{"formula": "CaY12Zr2TcO24", "sg": "R-3", "xc": "DFT (r2SCAN)", "calculated band gap [eV]": 0.86}
{"formula": "MgSb2O6", "sg": "P321", "lab value": "MgSb2O6 (P42/mnm): optical gap 4.05 eV (the middle of three measurements from 3.86 to 4.3 eV, at an unstated temperature)", "xc": "hybrid DFT (HSE06)", "calculated band gap [eV]": 4.05}
{"formula": "SnSe2", "sg": "R-3m", "lab value": "SnSe2 (1T layered hexagonal (trigonal), P-3m1): band gap 1.0 eV (optical absorption)", "xc": "hybrid DFT (HSE06)", "calculated band gap [eV]": 0.96}
{"formula": "BaSe3", "sg": "P-421m", "lab value": "band gap 1.6 eV (powder, optical absorption edge)", "xc": "hybrid DFT (HSE06)", "calculated band gap [eV]": 1.91}
{"formula": "Ca6HgZn14Sb14", "sg": "P-3", "case": "NM calculation", "xc": "HSEsol", "calculated band gap [eV]": 0.00}
{"formula": "δ-LiAlO2", "xc": "GW (G0W0@r2SCAN)", "calculated band gap [eV]": 9.73}
{"formula": "MgCu4In", "sg": "F-43m", "xc": "DFT (r2SCAN)", "calculated band gap [eV]": 0.00}
{"formula": "Sc4GeAs2Te4", "sg": "P2/m", "xc": "hybrid DFT (HSE06)", "calculated band gap [eV]": 0.00}